DFT results

Calculations on cesium magnesium chloride (CsMgCl3) [No. 194] with TPSS yield a calculated maximum gap around the Fermi energy of 5.733 eV and a calculated energy separation between the highest filled and lowest empty states of 5.733 eV. In experiments on it, the band gap is 8.5 eV.
With HSEsol, we obtain for Si-site In (In_Si) (site 2 of 4) in Si6CGe5 [No. 25] (1 in 12) a calculated maximum gap around the Fermi energy of 0.647 eV and a calculated energy separation between the highest filled and lowest empty states of 0.000 eV.
Calculations on a neutral O vacancy (V_O) (site 8 of 8) in zirconium titanium oxide (ZrTi3O8) [No. 1] (24-atom cell) with HSE06 yield a calculated maximum gap around the Fermi energy of 2.792 eV and a calculated energy separation between the highest filled and lowest empty states of 1.146 eV.
With HSE06@PBE, we obtain for the neutral H interstitial (H_i) in sinoite (Si2N2O) (40-atom cell) a calculated maximum gap around the Fermi energy of 4.673 eV, a calculated energy separation between the highest filled and lowest empty states of 4.673 eV, a M_tot per cell of 1 Bohr magnetons and a largest local spin magnetic moment μ_spin of 0.256 Bohr magnetons.
Calculations on a neutral N vacancy (V_N) (next to 5 Sc and 1 Y) in yttrium scandium nitride (YSc2N3) [No. 12] (24-atom cell) with PBE yield a calculated maximum gap around the Fermi energy of 0.350 eV and a calculated energy separation between the highest filled and lowest empty states of 0.000 eV.
With HSE06, we obtain for a sheet of Mo3Se2S4 a calculated maximum gap around the Fermi energy of 2.140 eV and a calculated energy separation between the highest filled and lowest empty states of 2.140 eV.
Calculations on Sb on a lattice site (Sb_P) in a sheet of P (5.56% Sb) with HSE06@PBE yield a calculated maximum gap around the Fermi energy of 2.355 eV and a calculated energy separation between the highest filled and lowest empty states of 2.355 eV.
Calculations on indium gallium aluminum nitride (InGa3Al2N6) [No. 8] with r2SCAN+rVV10 yield a calculated maximum gap around the Fermi energy of 2.222 eV and a calculated energy separation between the highest filled and lowest empty states of 2.222 eV.